## ordered Sr$_{0.5}$Ca$_{3.5}$Pd [C2/m, no. 12]
r²SCAN results
solar-weighted absorptance of a planar surface: 30 %
plasmonic quality factor −ε$_1$/ε$_2$ at 633 nm: 1.63
reflectance at 633 nm: 74 %
luminous transmittance in daylight (10 nm film): 60 %
difference in %R between polarizations (λ = 633 nm): 9 points
average interband ε$_2$ from 800 to 2500 nm: 35.9

## SnNH$_2$F [P2$_1$/m, no. 11]
HSE06+D3 results
volume: 11.6 Å³/atom

## CaIn7Sn [P3m1]
r²SCAN results
density: 6.62 g/cm^3
cohesive energy: 2.61 eV per atom
DOS at the Fermi level: 0.41 per eV per atom

## Ba-Pb-Bi compound BaPb$_3$Bi$_4$ [P4/mmm, no. 123]
r2SCAN+rVV10 results
heat of formation: -0.22 eV per atom

## Zr$_2$Be$_3$Si (zirconium beryllium silicide) [P-6m2, no. 187]
r²SCAN results
density: 4.70 g/cm^3
decomposition energy (negative if stable): 44 meV per atom
DOS at the Fermi level: 0.37 per eV per atom

## Li-Mg-Pt compound LiMgPt [P-6m2, no. 187]
r²SCAN results
heat of formation: -0.60 eV per atom

## Ge$_2$SiO$_6$ [P312, no. 149]
r2SCAN+rVV10 results
net spin moment: 0.00 μ_B/atom

## Li-Ir-Al compound LiIrAl$_2$ [Fm-3m, no. 225]
r²SCAN results
density: 7.78 g/cm^3
cohesive energy: 4.75 eV per atom
DOS at the Fermi level: 0.37 per eV per atom

## brannerite-type Ti$_2$ThO$_6$
r2SCAN+rVV10, averaged at 300 K results
average hole effective mass: 1.45 m₀

## W$_3$P$_2$S$_2$ [R3m, no. 160]
r²SCAN results
heat of formation: -0.60 eV per atom

## D023 Al$_3$Zr
r²SCAN results
volume: 17.2 Å³/atom
expt.: volume 17.26 Å³/atom (diffraction)

## Fe-Ni-Sn compound FeNiSn$_4$ [I422, no. 97]
r²SCAN results
volume: 19.1 Å³/atom

## CdAs$_2$ (cadmium arsenide) [I4$_1$22, no. 98]
r²SCAN results
density: 5.71 g/cm^3
decomposition energy (negative if stable): -31 meV per atom
cohesive energy: 2.42 eV per atom
expt.: density 5.86 g/cm³ (293 K)

## Sc$_2$ReC$_2$ (scandium rhenium carbide) [C2/m, no. 12]
r2SCAN+rVV10 results
maximum plasma energy ħω_p: 2.69 eV
plasma frequency ratio (largest/intermediate): 1.1

## Co-Ni-Be compound CoNi$_3$Be$_4$ [Im-3m, no. 229]
r²SCAN results
heat of formation: -0.43 eV per atom

## RbZn$_4$P$_3$ (rubidium zinc phosphide) [P4/mmm, no. 123]
HSE results
net spin moment: 0.00 μ_B/atom